First-principles data

compound, symmetry, system, functional, remark, result, measured
monoclinic ordered WS0.5Se1.5, #12, "two-dimensional (2D) nanosheet, 2-layer stack", rev-vdW-DF2, -, ionization potential (IP) 5.0 eV, -
orthorhombic Al2CuAg2, #71, "(001) face, slab thickness = 13.6 Å", revPBE+D3(BJ), doubtful: it includes the strain energy of another functional's geometry, surface energy per unit area 2.1 J m⁻², -
C54 TiSi2, -, "(001) face, slab thickness = 10.6 Å", DFT-PBEsol, -, vacuum work function 3.8 eV, TiSi2 (Fddd): work function = 4 eV
CrB-type CaSi, -, -, DFT-PBEsol, -, enthalpy of formation -0.6 eV per atom, "formation enthalpy = -99.21 kJ/mol (powder, 298 K, Knudsen effusion mass spectrometry and microbalance)"
β-ZnP2, #14, -, PET-MAD-S 1.6 (machine-learned potential), -, enthalpy of formation -0.3 eV per atom, "ZnP2 (tetragonal, P41212): formation enthalpy = -101.7 kJ/mol (298 K)"
B8 BaO, -, "neutral oxygen monovacancy, 36-atom supercell, Ba-rich conditions", revPBE+D3(BJ), doubtful: it includes the strain energy of another functional's geometry, energy of formation 0.7 eV, -
rhombohedral AlLiPI, #160, -, MACE-MPA-0 (machine-learned potential), -, enthalpy of formation -0.2 eV per atom, -
monoclinic NbTaO5, #10, "phosphorus on the oxygen site (site 2 of 6), 1 out of 20", r²SCANh, -, computed largest spacing between adjacent energy levels near the Fermi level 2.102 eV; computed HOMO-LUMO energy gap ΔEHL 2.102 eV; total magnetization of the cell 1 Bohr magnetons; maximum local spin moment 0.460 Bohr magnetons, -
trigonal ordered Sn0.5Si0.5C, #156, "neutral tin monovacancy (site 2 of 3), 36-site supercell, all Δμ = 0 relative to the elemental phases", SevenNet-0 (machine-learned potential), -, energy of formation 4.9 eV, -
hcp Ru, -, "(10-10) face, slab thickness = 18.6 Å", DFT-PBEsol, -, computed bandgap energy 0.0 eV, "bulk Ru (P63/mmc): band gap = 0 eV (a metal, no gap)"
orthorhombic ordered Sn0.5Si0.5O2, #20, "neutral oxygen monovacancy (site 2 of 2), calculated in a cell of 24 atoms", DFT-r2SCAN, -, displacement d_max of the most displaced host atom 0.503 Å, -
ilmenite-type TaLiO3, #148, "(0001) face, slab thickness = 14.5 Å", DFT-PBE, -, ionization potential (IP) 6.7 eV, -
Hf2CN, R-3m, "neutral Hf vacancy, 28-atom cell", DFT-PBEsol, -, average outward displacement of the defect's nearest neighbors 0.112 Å; displacement d_max of the most displaced host atom 0.132 Å, -
monoclinic SnCuAg2, #11, -, DFT-PBEsol, -, density of states within about 0.2 eV of the Fermi energy 0.251 states/eV per atom, -
WMoO4, Cmmm, "(010) surface, 3.5 Å film", PET-OMAD-S (machine-learned potential), -, surface energy per unit area 1.4 J m⁻², -
monoclinic Ge2SiP3, #8, -, DFT (LDA), doubtful: the gap is so narrow that the bands may be inverted, average electron effective mass 0.26 m_0, -
tetragonal VTiO4, #113, -, DFT-r2SCAN, -, density of states within about 0.4 eV of the Fermi energy 0.351 states/eV per atom; spin polarization ratio near the Fermi energy 99.56 %; maximum local spin moment 1.022 Bohr magnetons, -
monoclinic ordered Hf0.5Zr0.5O2, #14, "(001) face, slab thickness = 5.3 Å", DFT-PBE, doubtful: it includes the strain energy of another functional's geometry, surface energy per unit area 1.3 J m⁻², -
ZnBi, Pbca, -, MACE-MPA-0 (machine-learned potential), -, mean atomic volume 28 Å³/atom, ZnBi (P63mc): volume = 33.44 Å³/atom (diffraction)
NbWS4, Cm, -, r²SCAN+D3(BJ), -, enthalpy of formation -1.1 eV per atom, -
monoclinic GaAlIn4P3As3, #8, -, TPSS, -, enthalpy of formation -0.3 eV per atom, -
beta-Sn3N4, -, -, PET-OMAD-S (machine-learned potential), -, mean atomic volume 17 Å³/atom, -
TlAlF4, P4/mmm, -, GW (G₀W₀@PBEsol), -, computed bandgap energy 6.8 eV, -
TaMoN2, P-3m1, "O substituting for N, 1 in 18", DFT-PBEsol, -, a-axis lattice constant 2.864 Å; unit-cell edge length c 5.756 Å; mean dopant–neighbour distance over the 6 closest atoms 2.234 Å; ΔV/V (per-atom volumes) 0.122 %, -
orthorhombic Nb2TaTi2HfN6, #25, -, DFT-PBE, -, "density of states within about 0.4 eV of the Fermi energy 0.413 states/eV per atom; energy of mixing ΔE_mix (reference states: HfTi2Nb3N6 and HfTi2Ta3N6, both in space group Pmm2) 4.474 meV atom⁻¹", -
monoclinic Mo2Ti3Hf3N4, #5, -, rev-vdW-DF2, doubtful: it includes the strain energy of another functional's geometry, "energy of mixing ΔE_mix (reference states: Ti3MoN2 and Hf3MoN2, both in space group Imm2) 10.24 meV atom⁻¹", -
orthorhombic ordered Hf0.25Zr0.75O2, #38, "neutral zirconium monovacancy (site 2 of 2), calculated in a cell of 24 atoms", DFT (LDA), -, computed largest spacing between adjacent energy levels near the Fermi level 3.195 eV; computed HOMO-LUMO energy gap ΔEHL 0.000 eV, -
RuOs3GeSn3, P1, -, SCAN, doubtful: it includes the strain energy of another functional's geometry, enthalpy of formation 0.3 eV per atom, -
monoclinic Bi2Sb2SeSTe4, #8, "two-dimensional (2D) nanosheet, 1-layer", PBE+D3(BJ), -, average nearest-neighbor distance 2.932 Å; thickness between the outermost atoms 7.392 Å; a-axis lattice constant 4.201 Å; unit cell dimension b 7.278 Å, -
monoclinic Sr2CN2Cl2, #12, "(010) face, slab thickness = 8.5 Å", r²SCAN+D4, -, EA 1.2 eV, -
monoclinic Al2Ga4P3N3, #6, -, PET-MAD-S 1.6 (machine-learned potential), -, mean atomic volume 15 Å³/atom, -
monoclinic NbYO4, #4, "(100) face, slab thickness = 15.3 Å", DFT-r2SCAN, -, ionization potential (IP) 7.1 eV, -